First-principles data

CsLuTi₂O₆ (Amm2, #38) by PBE → volume 13.6 Å3/atom
NaLaHf₂O₆ (P4/mmm, #123) by PBE+U (remark: doubtful) → me* 1.29 mₑ
HfSiO4 (Cmmm), at 6 GPa by SevenNet-0 (machine-learned potential) → volume 10.1 Å3/atom; vs observed: HfSiO4 (I41/amd) at ambient pressure: volume 10.73 Å³/atom (diffraction)
NiPS3 (C2/m) by PBE+D3(BJ) (remark: not the ground state) → average DOS within approximately ±0.2 eV of the Fermi level 0.293 states/eV per atom, spin polarization around the Fermi energy -1.22 %, maximum local spin moment 1.187 Bohr magnetons; vs observed: ordered moment 1.05 μB (monoclinic layered honeycomb, for Ni, quoted from earlier experiment)
Tl2Ga2SbBi3 (Pm), on the lattice of In2Ga2SbBi3 by PBEsol → average nearest-neighbor distance 3.046 Å, average Tl-site bond length (12 nearest neighbors) 3.409 Å
Mg₃P₂ (trimagnesium diphosphide) (Pn3̄m, #224) by SevenNet-0 (machine-learned potential) (remark: without LO-TO splitting) → top zone-centre optical mode 323 cm-1
MoSTe (F-43m) by PET-MAD-S 1.6 (machine-learned potential) → bulk elastic modulus 52 GPa
Li₂FeO₃ (C2/m, #12), -1% biaxial strain in the (001) plane by vdW-DF → average DOS within approximately ±0.4 eV of the Fermi level 0.420 states/eV per atom, maximum local spin moment 1.696 Bohr magnetons
4H-carborundum (P6₃mc, #186), started as P63mc (form 2) by WC (remark: doubtful: it includes the strain energy of another functional's geometry) → formation energy per atom -0.26 eV/atom; vs observed: formation enthalpy -66.6 kJ/mol (4H)
α-AlF3 (R-3c), at 4 GPa by WC → theoretical minimum vertical band gap 7.931 eV; vs observed: AlF3 (R-3c) at ambient pressure: band gap 11.0 eV (approximate value)
Pt₂PAsSe₆ (Cm, #8), on the lattice of Ni2PAsSe6 by rev-vdW-DF2 → average nearest-neighbor distance 2.409 Å, average Pt-site bond length (6 nearest neighbors) 2.541 Å
CoRh₂CuAl₈ (Cmmm, #65), -1% biaxial strain in the (100) plane by PBE → volume 16.1 Å3/atom